Calculated properties

compound & space group & case & experiment & functional & remark & volume per atom [A^3/atom] \\
\hline
Heusler LiPd2Ge & Fm-3m & - & - & MACE-MPA-0 (machine-learned potential) & - & 14.2 \\
RuCo & Cmmm, #65 & - & - & DFT-LDA & doubtful & 12.0 \\
SnSi$_5$ & P3m1, #156 & +2.4% (0001) biaxial strain & - & DFT (PBEsol) & - & 23.0 \\
CdSnO$_2$ & P4mm, #99 & - & - & PBEsol+D3(BJ) & - & 15.7 \\
Sn (elemental tin) & Pm$\bar{3}$m, #221 & - & Sn (I41/amd): volume 27.06 Å³/atom (298 K, diffraction) & CHGNet 0.3.0 (machine-learned potential) & - & 31.1 \\
Na2MgPb & P63/mmc & - & volume 28.75 Å³/atom (293 K, diffraction) & MACE-MPA-0 (machine-learned potential) & - & 29.0 \\
zinc-blende GaP & F-43m & - & volume 20.24 Å³/atom (diffraction) & PET-MAD-S 1.6 (machine-learned potential) & - & 20.2 \\
TiVSi$_4$ & Amm2, #38 & - & - & DFT (PBE) & - & 13.7 \\
CuSbF$_4$ & Cmmm, #65 & pressurized to 8 GPa & - & DFT (PBEsol) & - & 13.4 \\
Ge$_3$HfO$_8$ & Immm, #71 & uniaxial [010] strain of +0.75% & - & DFT (PBEsol) & - & 10.3 \\
WN (tungsten mononitride) & P6$_3$/mmc, #194 & - & WN (P-6m2): volume 10.23 Å³/atom (diffraction) & PET-MAD-S 1.6 (machine-learned potential) & - & 10.0 \\
TiGeO$_4$ & Cmmm, #65 & - & - & SevenNet-l3i5+D3(BJ) (machine-learned potential) & - & 10.0 \\
CdCu$_4$S$_5$ & R3m, #160 & - & - & PW91 & - & 19.3 \\
Pb$_2$SnHfO$_6$ & R3m, #160 & uniaxial [11$\bar{2}$0] strain of -4.5% & - & DFT (PBE) & - & 14.2 \\
AgAl & R-3m & - & - & MACE-MPA-0 (machine-learned potential) & - & 16.8 \\
AuCuNiSn & Pmm2, #25 & - & - & r2SCAN meta-GGA & - & 15.3 \\
Ni$_3$Sn$_4$ & C2/m, #12 & - & volume 17.86 Å³/atom (diffraction) & DFT (PBEsol) & - & 17.4 \\
rock-salt hafnium mononitride & - & -0.5% (001) biaxial strain & unstrained HfN (Fm-3m): volume 11.53 Å³/atom (diffraction) & DFT (PBEsol) & - & 11.2 \\
Sb$_2$B$_3$N$_5$ & R3m, #160 & pressurized to 10 GPa & - & MACE-MPA-0 (machine-learned potential) & - & 9.7 \\
SrPbBr$_4$ & P4/nmm, #129 & pressurized to 8 GPa & - & rev-vdW-DF2 & - & 25.2 \\
TaPt2Se6 & C2/m & - & - & optB88-vdW & - & 23.0 \\
SrEuTi$_2$O$_6$ & I$\bar{4}$2m, #121 & - & - & DFT-LDA & - & 11.3 \\
Th2S3-type titanium sesquioxide & - & - & Ti2O3 (R-3c): volume 10.44 Å³/atom (diffraction) & DFT (PBE) & - & 9.2 \\
Ga2TeSe & P-3m1 & +0.75% uniaxial strain along [1-100] & - & MACE-MPA-0+D3(BJ) (machine-learned potential) & - & 27.1 \\